DFT results

According to r²SCAN+D3(BJ), LaScO3 in P-6m2 has an ε_s of 15.8. In experiments on LaScO3 (Pnma), the static permittivity is 30 (298 K).
According to PBEsol, zinc fluorotitanate in Fm-3m ((001) plane strained biaxially by +1.5%) has an ε_s of 9.7.
According to PBEsol, ordered MgS0.2Se0.8 in Immm has an ε_s of 17.6.
At the PBEsol level, CsRbTeF6 in P3 ((0001) plane strained biaxially by +0.5%) shows an ε_s of 9.5.
At the PBEsol level, CsRbLi4As2 in Pmm2 (remark: doubtful) shows an ε_s of 12.5.
According to PBEsol, Cs2K2OIBr in I4mm has an ε_s of 7.5.
According to PBEsol, K2PbSnP2 in P3m1 (remark: doubtful) has an ε_s of 12.8.
At the PBEsol level, Cd2Br3Cl3 in C2 (at 1.5 GPa) shows an ε_s of 8.2.
At the PBEsol level, CsCdSbCl6 in P312 shows an ε_s of 10.8.
According to r2SCAN, SrB2SiS6 in P1 has an ε_s of 11.5.
At the PBEsol level, antifluorite dilithium telluride in Fm-3m ((001) plane strained biaxially by -1.5%) shows an ε_s of 8.1.
At the r2SCAN level, alpha-cristobalite germanium(IV) oxide in P4_12_12 ((110) plane strained biaxially by +2%) shows an ε_s of 5.2. In the lab, unstrained GeO2 (P42/mnm) shows a static permittivity of 14.5 (single crystal, in the basal plane, infrared reflectance).
At the r2SCAN level, Ga2Se2Te in I4_1md (uniaxial strain ∥ [001]: -0.5%) shows an ε_s of 8.8.
At the r2SCAN level, Li3H3I2ClBr3 in Cm (ε_biax = +1% in the (001) plane, all other strains zero) shows an ε_s of 5.0.
At the r2SCAN level, NaAg2ScCl6 in R-3 (uniaxial strain ∥ [1-100]: -1%) shows an ε_s of 9.7.
According to r2SCAN, gallium orthoniobate in I-4 (+2% [110] uniaxial strain, lateral dimensions fixed) has an ε_s of 4.2.
According to PBEsol, Y2SnTe4 in C2/m (remark: doubtful) has an ε_s of 31.4.
At the r²SCAN+D3(BJ) level, strontium trisulfide in P-42_1m shows an ε_s of 12.6.
According to r²SCAN+D4, CsRbCaH4 in I4mm (+4.5% shear strain between [100] and [001]) has an ε_s of 8.2.
At the r2SCAN level, Sr2H2BrI in P4mm shows an ε_s of 8.6.
At the r2SCAN level, Cs2MgI4 in I4/mmm shows an ε_s of 8.3.
According to PBEsol, CsRbMg2P2 in P4mm has an ε_s of 11.5.
At the r2SCAN level, ordered Ga0.25Al0.75Sb in P3m1 (remark: doubtful) shows an ε_s of 12.3.
At the PBEsol level, CsBe4P2As in P4/mmm (remark: doubtful) shows an ε_s of 14.4.